Simulation summary

DFT-PBEsol gives SnSi5C3Ge3 (#156) (remark: doubtful) an average DOS within approximately ±0.4 eV of the Fermi level of 0.277 states/eV per atom. optB88-vdW gives wurtzite CdSe (#186) (+3% axial strain along [0001] at fixed cross-section) a strain energy per atom of 6.308 meV/atom and a uniaxial stress σ (positive in tension) of 2.214 GPa. PBE+D3(BJ) gives CdIn4As4O (#160) (remark: doubtful: it includes the strain energy of another functional's geometry) a formation energy from the elements of -0.26 eV atom⁻¹. DFT-PBE gives ordered Ba0.75Ca0.25H2 (#221) (remark: doubtful) a lowest Γ-point phonon frequency excluding acoustic modes (imaginary reported as negative) of -130.0 cm⁻¹, a mean electronic dielectric constant ε∞ of 3.837 and an orientationally averaged refractive index in the long-wavelength limit of 1.959. non-SCC DFTB (tight binding) gives 8H-SiC (#186) (starting from the P63mc structure) a G_VRH of 186.4 GPa, an E_Hill of 425.5 GPa, an elastic stiffness c11 of 460.9 GPa, an elastic stiffness c12 of 83.78 GPa, an elastic stiffness c13 of 49.23 GPa and an elastic stiffness c33 of 494.0 GPa. Experimentally, SiC (phase not stated) has a shear modulus of 169 GPa (296 K, listed among synthetic fibers). Experimentally, SiC (α, P63mc) has a Young's modulus of 400 GPa (ceramic, sintered). GFN1-xTB (tight binding) predicts that WPtS4 (P-6m2) has a cell volume per atom of 16.7 Å3/atom. DFT-r2SCAN gives GeO2 (#56) a lattice constant a of 4.972 angstrom, a b-axis length of 8.775 angstrom, a unit-cell edge length c of 8.832 angstrom, a crystal density of 3.607 g/cm³, an avg. NN distance rNN of 1.727 angstrom and a shortest Ge–neighbor distance in the first coordination shell of 1.715 angstrom. Measurements on GeO2 (phase not stated) find a density of 4.228 g/cm³ (298 K). DFT-PBE predicts that Fe2Co2N (P4/mmm) (+0.8% biaxial strain in the (001) plane) has an average DOS within approximately ±0.2 eV of the Fermi level of 0.900 states/eV per atom, a spin polarization near EF of -56.49 %, a largest single-site spin moment (m_max) of 2.257 μB, a strain energy per atom of 1.555 meV/atom and an average in-plane stress (tensile positive) of 2.954 GPa. DFT-PBEsol predicts that RuPt (#123) (+0.8% (001) biaxial strain) (remark: without LO-TO splitting) has a top zone-centre optical mode of 209 cm⁻¹. PET-OMat-S+D3(BJ) (machine-learned potential) gives PbSiC2 (P63mc) a cell volume per atom of 14.0 Å3/atom. DFT-PBE predicts that L12 Pt3Mn (spins antiparallel between neighbouring (111) planes) has a net spin moment of 0.00 μB per atom. When Pt3Mn (Pm-3m) is measured, the saturation moment per atom is 1.01 μB. DFT-PBEsol gives LiMnF3 (P213) (remark: not the ground state) a largest single-site spin moment (m_max) of 4.159 μB. DFT-PBEsol gives ordered Ta0.5Nb0.5Bi (#7) a mean distance d_avg of the 6 nearest atoms from the Bi site of 2.856 angstrom. DFT (LDA) predicts that SrGaGeH (#156) (+1% (10-10) biaxial strain) (remark: doubtful: the gap is so narrow that the bands may be crossed or inverted) has a theoretical minimum direct energy gap of 0.141 eV. MACE-MPA-0 (machine-learned potential) gives TiCrCN (#123) (remark: not the ground state) a bulk modulus K of 204 GPa. SCAN gives Co2FeAl (#63) a theoretical band gap Eg of 0.00 eV. DFT-PBE gives CuInAl (Amm2) a theoretical band gap Eg of 0.00 eV. DFT-PBE predicts that fcc Ag has an elastic stiffness c44 of 41.60 GPa, a ν_VRH of 0.362, a longitudinal sound speed in the polycrystalline material of 3.563 km s⁻¹, a polycrystalline transverse sound velocity of 1.655 km s⁻¹ and a Debye temperature from elastic constants of 212.5 K. As measured, Ag (Fm-3m) has a C44 of 45.5 GPa (fcc, single crystal), a Poisson's ratio of 0.37 (fcc), a longitudinal speed of sound of 3.686 km/s (298 K), a transverse speed of sound of 1610 m/s (298 K) and a Debye temperature of 215 K (fcc). DFT-PBE predicts that ordered Cd0.625Zn0.375Se (#8) has an average electron effective mass of 0.06 m0. DFT-PBE gives GeBiInTe4 (I-4m2) (at 2 GPa) a cell volume per atom of 31.4 Å3/atom. DFT-r2SCAN predicts that TaVRu2 (#123) (-1.5% (001) biaxial strain) has a cell volume per atom of 14.4 Å3/atom. PET-OMAD-S (machine-learned potential) predicts that ordered Sc0.8Ga0.2N (#12) has a cell volume per atom of 10.8 Å3/atom. PET-OMat-S (machine-learned potential) predicts that LuAlN2 (P4/mmm) (on the lattice of ScAlN2) has an elastic stiffness c44 of 169.8 GPa. DFT-r2SCAN predicts that Cs2ClBr (Fm-3m) has a lowest Γ-point phonon frequency excluding acoustic modes (imaginary reported as negative) of 59.47 cm⁻¹.